DFT results

Crystal & Symmetry & System & measured & Theory & Remark & Result \\
\hline
AlBN2 & P-4m2, tetragonal & -2% biaxial strain parallel to (110) & - & DFT-PBE & - & electron effective mass 0.43 m0 \\
lutetium & P63/mmc, hexagonal & under an applied pressure of 1.5 GPa & Lu (P63/mmc) at ambient pressure: Debye temperature 183.2 K (calorimetric, value at 0 K) & DFT-PBEsol & - & elastic Debye temperature θD 205.7 K \\
delafossite copper(I) aluminate & R-3m, rhombohedral & - & - & DFT-PBEsol & doubtful & elastic stiffness coefficient c13 94.36 GPa \\
antifluorite magnesium plumbide & - & - & volume 26.62 Å³/atom (diffraction) & DFT-PBEsol & - & atomic volume 27 Å3/atom \\
Li4IBr3 & Pm-3m, cubic & - & - & DFT (LDA) & - & incompressibility 31 GPa \\
ZnSiN2 & P3m1 & - & - & PBEsol on HSE06 bands + SOC & - & μn (directional avg., T = 300 K) 461.7 cm²/Vs; basal-plane component of the electron mobility tensor at 300 K 488.5 cm²/Vs; c-axis electron mobility μn (300 K) 408.1 cm²/Vs; mean electron mobility in the plane of strain at 300 K 488.5 cm²/Vs; cross-plane electron mobility (normal to the strained plane, 300 K) 408.1 cm²/Vs; μh (300 K, directional average) 28.72 cm²/Vs \\
alpha-Sn & Fd-3m & -2.4% uniaxial strain along [110] & - & WC & - & D(E) averaged from about 0.2 eV below to about 0.2 eV above EF 0.080 states/eV per atom \\
NaHg2 & Fd-3m & - & - & DFT-r2SCAN & - & D(E) averaged from about 0.2 eV below to about 0.2 eV above EF 0.378 states/eV per atom \\